monoclinic AsBa4ISe2 in P2/m; B3LYP; calculated bandgap: 1.52 eV
β-GaSe in P63/mmc, at 0.5 GPa; evGW@r2SCAN; calculated bandgap: 2.19 eV; vs experiment: GaSe (P63/mmc) at ambient pressure: band gap 2.0 eV
rhombohedral BrHTeZr in R3m, on the lattice of ZrTeHI; DD-RSH-CAM; calculated bandgap: 2.37 eV
MoCu2Al in P4/mmm; HSE06; calculated bandgap: 0.00 eV
orthorhombic O2Sr in Cmcm, -2% uniaxial strain along [100]; B3LYP; calculated bandgap: 4.72 eV
rhombohedral AgF6K in R-3m, at 1.5 GPa; TASK; calculated bandgap: 1.80 eV
cubic AuHfInIr in F-43m; rSCAN; calculated bandgap: 0.00 eV
Zr3SeS2H3Cl3 in Cm; rVV10; calculated bandgap: 1.96 eV
tetragonal Ni5SbTe2 in I4/mmm, at 2 GPa; HSE06; calculated bandgap: 0.00 eV
VNbCN in R-3m; HSE06; calculated bandgap: 0.00 eV
monoclinic Cd2HgMgTe4 in Cm; HSE06; calculated bandgap: 1.27 eV
SrCu2SiS3Se in P1, +1.6% biaxial strain in the (001) plane, other dimensions held; PBEsol; calculated bandgap: 1.52 eV
monoclinic CdMgTe3Zn in Cm; HSE06; calculated bandgap: 2.21 eV
monoclinic K2SeSnTe in P21/m; LDA; calculated bandgap: 0.80 eV
tetragonal Si2TiV2Zr in P4mm; vdW-DF-cx; calculated bandgap: 0.00 eV
tetragonal S2Sr in I4/mcm; HSE06; calculated bandgap: 2.37 eV; vs experiment: S2Sr (C2/c): band gap 2.47 eV (nanostructure, diffuse reflectance)
orthorhombic AsGeSe in Pnna; r2SCAN+D3(BJ)-ATM; calculated bandgap: 1.89 eV
cubic IrMo3 in Pm-3n, at 5 GPa; AM05; calculated bandgap: 0.00 eV; vs experiment: IrMo3 (Pm-3n) at ambient pressure: band gap 0 eV (a metal, no gap)
Zn5Se4Te in I-4m2, +2% biaxial strain in the (100) plane; HSE06; calculated bandgap: 1.72 eV
anatase-type O2Sn; PBE0; calculated bandgap: 4.20 eV; vs experiment: O2Sn (P42/mnm): band gap 3.54 eV
cubic Ge6O8Si in F-43m; WC; calculated bandgap: 2.29 eV
rhombohedral GeMgO3 in R32; evGW@r2SCAN; calculated bandgap: 6.45 eV; vs experiment: GeMgO3 (Pbca): optical gap 5.68 eV (polycrystal, 295 K, diffuse reflectance)
cubic GeNbNi in F-43m, on the lattice of NbNiSn; HSE06; calculated bandgap: 0.00 eV
In2Si2O7 in C2/m, -0.8% uniaxial strain along [010]; HSE06; calculated bandgap: 4.74 eV